cesium lithium mercury telluride (CsLiHgTe2) (I-4m2) was studied in DFT-LDA, where its computed direct band gap equals 0.705 eV.
Within HSE06+D3, InGa3Te3S (P3m1) (at 2 GPa) is found to have a computed direct band gap of 1.242 eV.
Within r2SCAN+rVV10, B5N2P2As (I-4m2) is found to have a computed direct band gap of 0.436 eV.
Sc3AgAs2Se2 (P-4m2) was studied in DFT (PBEsol), where its computed direct band gap equals 1.352 eV.
magnesium mercury zinc telluride (MgHg2Zn2Te5) (I-4m2) was studied in MN15-L, where its computed direct band gap equals 0.772 eV.
Experiment gives ZnS0.2Se0.8 (P63mc) a band gap of 2.84 eV (nanostructure, UV-vis absorption edge). Within GW (G0W0 from PBEsol), ordered ZnS0.2Se0.8 (R3m) (+2.4% biaxial strain in the (11-20) plane, other dimensions held) is found to have a computed direct band gap of 2.151 eV.
ordered Sc0.5In0.5N (R-3m) (at 2 GPa) was studied in HSE06 hybrid DFT, where its computed direct band gap equals 3.917 eV.
Within TASK, B2NP (Pmn21) (+3.6% shear strain between [100] and [010]) is found to have a computed direct band gap of 0.927 eV.
CdSiPBi (I212121) (+1.2% uniaxial strain along [010]) was studied in CAM-B3LYP, where its computed direct band gap equals 2.597 eV, its strain energy per atom equals 0.761 meV per atom and its longitudinal stress in uniaxial tension (+) or compression (−) equals 0.776 GPa.
MgNa2SiSe4 (I-42m) was studied in HSE06 hybrid DFT, where its computed direct band gap equals 3.311 eV.
Within TASK, ordered Ge0.4Si0.6 (Imm2) is found to have a computed direct band gap of 0.852 eV.
bismuth tin oxide (Bi2Sn2O7) (C2/m) (at 12 GPa) was studied in optB88-vdW, where its computed direct band gap equals 1.554 eV.
Within HSE06 hybrid DFT, K2SBr6 (Fm-3m) (on the lattice of K2SCl6) is found to have a computed direct band gap of 2.259 eV.
calcium oxide (CaO2) (Cmcm) was studied in HSE06 hybrid DFT, where its computed direct band gap equals 5.086 eV.
francium lithium sulfide (FrLi3S2) (P-3m1) was studied in HSE06 hybrid DFT, where its computed direct band gap equals 3.725 eV.
InBN2 (P-4m2) (+3% uniaxial strain along [001]) was studied in r2SCAN meta-GGA, where its computed direct band gap equals 0.870 eV.
Within HSE06 hybrid DFT, BiInO3 (R3c) is found to have a computed direct band gap of 4.433 eV.
rubidium potassium lithium selenide (RbKLi2Se2) (P4mm) (+1.5% biaxial strain in the (110) plane) was studied in DD-RSH-CAM, where its computed direct band gap equals 4.288 eV.
Within HSE06 hybrid DFT, ordered Ca0.5Sr2.5As2 (P-3m1) is found to have a computed direct band gap of 1.380 eV and a harmonic mean of the directional hole effective masses of 0.346 m₀.
As measured, MgO (Fm-3m) has a band gap of 7.8 eV. MgO (F-43m) was studied in GW (G0W0 from LDA), where its computed direct band gap equals 6.058 eV.
Within evGW0@r2SCAN, BiN2F5 (Immm) is found to have a computed direct band gap of 7.040 eV.
As measured, Mg0.5Zn0.5O (alloy, P63mc) has a band gap of 4.5 eV (film). ordered Mg0.5Zn0.5O (P-6m2) was studied in HSE06 hybrid DFT, where its computed direct band gap equals 3.792 eV.
Measurements on unstrained MgSe (zincblende, F-43m) find a band gap of 4.0 eV. Within r2SCAN meta-GGA, magnesium selenide (MgSe) (R3m) (-0.8% uniaxial strain along [1-100]) is found to have a computed direct band gap of 3.372 eV.
ordered Cd0.5Hg0.5Se (Cm) (-0.75% biaxial strain in the (001) plane) was studied in HSE06 hybrid DFT, where its computed direct band gap equals 0.681 eV.
Cs2TeO4 (I4/mmm) (on the lattice of Rb2TeO4) was studied in r2SCAN meta-GGA, where its computed direct band gap equals 2.644 eV.
Experimentally, B (amorphous) has a smallest direct gap of 1.38 eV (film, from spectral dependence of imaginary permittivity, optical constants). alpha-rhombohedral B was studied in HSE06 hybrid DFT, where its computed direct band gap equals 2.433 eV.
Hg4MgS3Te2 (I-4m2) was studied in r2SCANh, where its computed direct band gap equals 0.647 eV.
Within r2SCAN meta-GGA, Ga3NP2 (Imm2) (+1.6% biaxial strain in the (001) plane) is found to have a computed direct band gap of 0.711 eV.
Within DFT (PBEsol), SnSrSSe (Pmm2) is found to have a computed direct band gap of 0.386 eV.
Within B3LYP, Ga3AlP2Sb2 (Cmm2) is found to have a computed direct band gap of 1.184 eV, a G_VRH of 41.88 GPa, an aggregate Young's modulus Y (VRH) of 101.7 GPa, a Hill-averaged Poisson ratio of 0.214, an estimated Vickers hardness (empirical correlation) of 6.324 GPa and a longitudinal acoustic velocity (polycrystalline average) of 5.105 km s⁻¹.
Within HSE06 hybrid DFT, Sn3GeO8 (Immm) is found to have a computed direct band gap of 2.895 eV.
Within DFT-LDA, molybdenum nitride (MoN2) (P-6m2) (at 16 GPa) is found to have a computed direct band gap of 1.399 eV.